crystal & space group & system & functional & remark & result & experiment \\
\hline
VO2 & Pbca, #61 & - & GGA-PBEsol & - & magnetization M 0.33 μB per atom & - \\
Zn2SrP2 & P-3m1, #164 & - & HSE & - & calculated band-gap energy 1.49 eV & band gap = 1.7 eV (powder, diffuse reflectance) \\
Ga8AuSb & C222, #21 & - & r²SCAN & - & crystallographic density Dx 7.391 g/cm3; average distance from each atom to its closest neighbor 2.629 Å; unit cell dimension a 6.124 Å; unit-cell edge length b 11.00 Å; unit cell dimension c 5.847 Å; average distance from the Ga site to its 6 nearest neighbors 2.766 Å & - \\
NbMoS4 & P-6m2, #187 & - & LDA & - & ΔEf -1.33 eV atom⁻¹ & - \\
Ta2Ag & P-3m1 & on the lattice of Mo2Ag & GGA-PBE & - & average DOS within approximately ±0.2 eV of the Fermi level 0.979 states/eV per atom; average Fermi velocity 3.713 10⁵ m/s; ħω_p (directional average) 6.131 eV; bare in-plane plasma frequency ωp,ab 4.869 eV; Drude plasma energy ħω_p along the c axis 8.083 eV; bulk resistivity × MFP, directional mean 7.216 10⁻¹⁶ Ω m² & - \\
FeBiLaScO6 & R3, #146 & - & GGA-PBE & not the ground state & highest spin magnetic moment among all atomic sites 3.931 Bohr magnetons & - \\
ordered Al1.5Ga0.5Se3 & R3, #146 & - & GGA-PBE & - & calculated smallest valence-to-conduction band gap at the same k-point 0.561 eV & - \\
zinc-blende Si0.5Ge0.5 & F-43m, #216 & - & r²SCAN & - & calculated smallest valence-to-conduction band gap at the same k-point 2.140 eV & - \\
Sn3CuO4 & P4mm, #99 & +1% biaxial strain in the (001) plane, other dimensions held & LDA & - & average DOS within approximately ±0.2 eV of the Fermi level 0.230 states/eV per atom & - \\
ordered Hf0.25Zr0.5Ti0.25O2 & Cmm2, #35 & -1.5% biaxial strain in the (001) plane & r²SCAN & - & unit cell dimension a 6.661 Å; unit-cell edge length b 6.672 Å; unit cell dimension c 6.421 Å; crystallographic density Dx 6.248 g/cm3; average distance from each atom to its closest neighbor 2.009 Å; minimum distance from O to its nearest neighbors 1.968 Å & - \\
Zn4CuAs3 & P-6m2, #187 & - & GGA-PBEsol & - & calculated band-gap energy 0.00 eV & - \\
Ga5Pb3 & C222, #21 & - & r²SCAN & - & ΔEf 0.13 eV atom⁻¹ & - \\